Computed values

TiZrTe<sub>4</sub> [No. 10], strained +1.8% in shear between [010] and [100] / r2SCAN+D3(BJ) (remark: without LO-TO splitting) / highest Γ-point phonon frequency: 250 cm-1
chromous sulfide (CrS) [No. 194], lattice fixed to that of CrSe / r2SCAN+rVV10 / calculated energy gap: 0.0 eV
AlB2-type niobium diboride [No. 191], (10-10) plane strained biaxially by +0.8% / MS2 / near-Fermi-level density of states (DOS, window half-width ≈ 0.2 eV): 0.351 states/eV per atom / average Fermi velocity: 8.308 10⁵ m/s / E(ε) − E(0): 2.264 meV/atom / average in-plane stress (tensile positive): 5.069 GPa
sphalerite-type cadmium(II) selenide, [111] axis strained uniaxially by -3% / MN15 / calculated energy gap: 2.4 eV; vs expt.: unstrained CdSe (zincblende, F-43m): band gap = 1.7 eV (300 K)
ZnCsP [No. 194] / PET-OMat-S+D3(BJ) (machine-learned potential) / E<sub>f</sub>: -0.4 eV per atom
AlBN<sub>2</sub> [No. 6], (100) plane strained biaxially by -0.75% / HSEsol / calculated energy gap: 2.6 eV
iodine(III) fluoride (IF<sub>3</sub>) [No. 36] / HSE06+D3(BJ) (remark: doubtful: the cell's symmetry or starting geometry may have kept it from a lower structure) / calculated energy gap: 3.6 eV
Zn<sub>6</sub>SeTe<sub>5</sub> [No. 146] / HSE (remark: doubtful: it includes the strain energy of another functional's geometry) / E<sub>f</sub>: -0.6 eV per atom
tetragonal perovskite lead(II) titanate, [100] axis strained uniaxially by -3.6% / AM05 / mean atomic volume: 13 A^3/atom; vs expt.: unstrained PbTiO3 (P4mm): volume = 12.68 Å³/atom (298 K, diffraction)
Na2Li2TiO4 [C2/m] / mBEEF (remark: doubtful: it includes the strain energy of another functional's geometry) / E<sub>f</sub>: -2.5 eV per atom
ScCeSi [No. 139], (001) plane strained biaxially by -2% / SevenNet-0 (machine-learned potential) / mean atomic volume: 23 A^3/atom; vs expt.: unstrained ScCeSi (I4/mmm): volume = 24.26 Å³/atom (diffraction)
TiRuNiAl [F-43m], on the lattice of TiFeNiAl / OFR2 / near-Fermi-level density of states (DOS, window half-width ≈ 0.2 eV): 0.692 states/eV per atom / average Fermi velocity: 3.431 10⁵ m/s / largest local spin magnetic moment μ<sub>spin</sub>: 0.000 Bohr magnetons